Calculated properties

compound; symmetry; system; observed; theory; remark; result
CuMg32V7O40; P4/m; -; -; r2SCAN+U; -; volume 9.5 Å³/atom
cubic SrCrO₃; -; -; -; r2SCAN+U; -; net moment 0.00 μB/atom
Ti₂Tl₂C; #164; -; -; r2SCAN+rVV10; -; net moment 0.00 μB/atom
Na3VO4; P-1; (101) surface; -; r2SCAN meta-GGA; -; ionization energy 5.15 eV
Zr2Te; P4/nmm; -; -; r2SCAN+rVV10; -; "shear modulus 39 GPa; Young's modulus 98 GPa"
Nd₂Ru₅B₄; #69; -; -; r2SCAN meta-GGA; -; bulk modulus 190 GPa
Cs₃BiO₃; #198; -; -; r2SCAN meta-GGA; -; "mean surface energy of the equilibrium shape 0.23 J/m²; flatness of the equilibrium shape 1; elongation of the equilibrium shape 1; formation energy of a 5 nm particle -1.429 eV per atom"
2H-SiC; -; -; electronic permittivity 6.51 (in the basal plane, long-wavelength limit of Cauchy fit to measured indices); r2SCAN meta-GGA; -; electronic permittivity by r2SCAN 6.59
Ca₃NiMnO₆; #167; -; -; r2SCAN+U; the magnetic order is undecided; net moment 0.09 μB/atom
Fe₂Si₄O₁₁; #2; element: Li; -; r2SCAN+U; -; calculated band gap once filled with Li 1.64 eV
Sb₂O₅; #136; -; Sb2O5 (phase not stated): band gap 3.0 eV (anodic passive film on the metal); HSE06 hybrid DFT; -; calculated band gap 3.23 eV
Fe₂Co₄NiAl₃; #166; -; -; r2SCAN meta-GGA; -; "shear modulus 117 GPa; Young's modulus 292 GPa"
LiSr15(O2)16; Cm; (1-11) surface; -; r2SCAN meta-GGA; -; surface energy 0.55 J/m2
Co₃Ge₂Sb; #191; -; -; r2SCAN meta-GGA; -; "shear modulus 114 GPa; Young's modulus 280 GPa"
InAl₃Sb₄; #121; H at an interstitial site (Hᵢ); -; r2SCAN, against HSE06's band edges; -; "defect's donor level, below the conduction-band bottom 0.97 eV; defect's acceptor level, above the valence-band top 0.63 eV; defect's deepest level, from the nearer band edge 0.63 eV; formation energy of interstitial H⁺ at the valence-band top 1.31 eV"
Ni₂₆Bi₁₅S₁₆; #6; -; -; r2SCAN+rVV10; -; "shear modulus 20 GPa; Young's modulus 56 GPa"